Calculated properties

* LiLaPtSn (space group F4̄3m): DFT (PBEsol) (remark: doubtful) average electron effective mass 0.53 mₑ
* ordered W₀.₅Mo₀.₅SiC₂ (space group P3m1), +2% strain along the [0001] axis, no transverse cell relaxation: HISS calculated bandgap 0.00 eV
* ordered Ta₁.₅Nb₁.₅Pt (space group Pmm2): MACE-MPA-0 (machine-learned potential) (remark: without LO-TO splitting) maximum zone-center phonon frequency (no LO-TO splitting) 178 cm⁻¹
* SrAg2GaSi (space group I4mm): r2SCAN+D3(BJ)-ATM V/N 20.7 A^3/atom
* InGa₃AsBi₃ (space group R3m): DFT (PBEsol) wavenumber of the lowest-lying optical phonon at the Brillouin zone centre (negative if imaginary) 21.40 cm⁻¹
* strontium hafnium oxide (SrHfO₃) (space group R3̄): DFT (r2SCAN) static dielectric constant κ 12.5; vs expt.: SrHfO3 (orthorhombic perovskite, Pnma): static permittivity = 26.2 (300 K, parallel-plate capacitance)
* Sc₂NbAlC (space group P4/mmm): MACE-MPA-0 (machine-learned potential) C44 86.69 GPa, Poisson's ratio (Voigt–Reuss–Hill average) 0.205, longitudinal wave speed cL in a polycrystal 6.955 km/s, transverse acoustic velocity vT in polycrystalline form 4.234 km/s, Debye temperature ΘD from the average sound velocity 539.3 K
* MgV₂Br₆ (space group C2/m): HSE06+D3(BJ) (remark: not the ground state; doubtful) average electron effective mass 0.84 mₑ
* TiAuIn (space group P6₃/mmc): r2SCAN+rVV10 formation energy from the elements -0.32 eV atom⁻¹
* BaTlSe₆I (space group P6̄m2): OFR2 V/N 34.3 A^3/atom
* Pb₂ZnSnSe₄ (space group R3̄m): DFT (r2SCAN) formation energy from the elements -0.53 eV atom⁻¹
* Zr₃AuZn₂ (space group P4/mmm): hybrid DFT (HSE06) calculated bandgap 0.00 eV
* BaPb₄SnS₆ (space group C2/m): hybrid DFT (HSE06) formation energy from the elements -0.82 eV atom⁻¹
* In₄Al₂AsSb₅ (space group P3m1): DFT (PBEsol) Voigt–Reuss–Hill shear modulus 22.93 GPa, VRH Young's modulus 59.26 GPa, C11 82.08 GPa, C12 33.49 GPa, C13 27.31 GPa, C33 87.66 GPa
* W₂SiC (space group Imm2): PET-MAD-S 1.6 (machine-learned potential) wavenumber of the lowest-lying optical phonon at the Brillouin zone centre (negative if imaginary) 137.2 cm⁻¹
* SrAuSi (space group P63/mmc): PET-OMat-S (machine-learned potential) V/N 24.9 A^3/atom
* ScVO4 (space group P2/c), -0.8% uniaxial strain along [010]: PET-MAD-S 1.6+D3(BJ) (machine-learned potential) V/N 10.1 A^3/atom; vs expt.: unstrained ScVO4 (I41/amd): volume = 11.72 Å³/atom (diffraction)
* YZrInGa (space group P4mm), on the lattice of ScZrInGa: AM05+SOC density of electronic states g(E) within roughly 0.2 eV on either side of the Fermi level 0.871 states/eV per atom
* MgWRh₂ (space group P4/mmm), (100)-plane biaxial strain: +1.5%: hybrid DFT (HSE06) wavenumber of the lowest-lying optical phonon at the Brillouin zone centre (negative if imaginary) 124.6 cm⁻¹
* GdMnCo₄ (space group F4̄3m): DFT (PBEsol) (remark: not the ground state) V/N 13.4 A^3/atom
* CdI2-type zirconium(IV) telluride, ε_[11̄00] = +3%, uniaxial: r2SCAN+rVV10 calculated bandgap 0.00 eV
* Sr₂Ag₂Al (space group Immm): hybrid DFT (HSE06) Debye temperature ΘD from the average sound velocity 196.1 K
* Hf₄PdZn (space group Cmmm): GAM wavenumber of the lowest-lying optical phonon at the Brillouin zone centre (negative if imaginary) 98.34 cm⁻¹
* Ti₂Au (space group I4/mmm): DFT (PBEsol) C13 139.3 GPa, C33 178.2 GPa, C44 97.96 GPa, Poisson's ratio (Voigt–Reuss–Hill average) 0.334, longitudinal wave speed cL in a polycrystal 4.793 km/s, transverse acoustic velocity vT in polycrystalline form 2.391 km/s